Simulation summary

- Cu3AsO2Se2 (space group #5): MACE-MPA-0 (machine-learned potential) volume 16.7 Å³ per atom
- GeS2 (space group #152), (0001)-plane biaxial strain: +0.75%: HSE volume 23.9 Å³ per atom; vs expt.: unstrained GeS2 (I-42d): volume 22.88 Å³/atom (diffraction)
- CdZn2Se3 (space group P3m1), at 3 GPa: GGA-PBEsol volume 23.1 Å³ per atom
- ZnAuRuZr (space group #47): HSE volume 16.3 Å³ per atom
- SnHgAg2S2TeSe (space group #1): GGA-PBEsol volume 26.7 Å³ per atom
- AlN (space group #160): GGA-PBEsol volume 10.5 Å³ per atom; vs expt.: AlN (P63mc): volume 10.43 Å³/atom (diffraction)
- ordered HgSe0.8Te0.2 (space group #160): LDA volume 29.3 Å³ per atom
- ordered GaSe0.5S0.5 (space group #10): HSE06+D3 volume 23.5 Å³ per atom
- c-BN, (111)-plane biaxial strain: +0.5%: LDA volume 5.8 Å³ per atom; vs expt.: unstrained BN (F-43m): volume 5.91 Å³/atom (diffraction)
- WIn2O6 (space group #162): GGA-PBEsol volume 11.8 Å³ per atom
- Hf2ZrSnSe8 (space group P3m1): vdW-DF2 volume 28.7 Å³ per atom
- BiTlTe2 (space group #160): HSE volume 36.0 Å³ per atom
- Ir2WTi3 (space group #123): r²SCAN volume 15.1 Å³ per atom
- Zn3PdIr2 (space group #65): r²SCAN volume 13.6 Å³ per atom
- LaCu2Ga3 (space group P6/mmm), +1.6% biaxial strain in the (10-10) plane: AM05 volume 17.2 Å³ per atom
- Zr4Si4SeS3 (space group #107): LDA volume 16.6 Å³ per atom
- In3PS3 (space group #8): GGA-PBEsol volume 26.3 Å³ per atom
- ZnLiKTe2 (space group #119): PET-OMat-S (machine-learned potential) volume 29.5 Å³ per atom
- CuAl2-type FeGe2, (110)-plane biaxial strain: +2.4%: HSE (remark: doubtful) volume 15.6 Å³ per atom
- Cd4SrBaN4 (space group #12): HSEsol volume 16.6 Å³ per atom
- Nb6V (space group C2/m): GGA-PBEsol volume 16.9 Å³ per atom
- rock-salt GaAs (space group #225): HSE volume 18.9 Å³ per atom; vs expt.: GaAs (F-43m): volume 22.59 Å³/atom (diffraction)
- Ga2Zn2O5 (space group #160): GGA-PBEsol volume 11.0 Å³ per atom
- Ru3Nb2La (space group #123), (100)-plane biaxial strain: +2.4%: HSE volume 18.4 Å³ per atom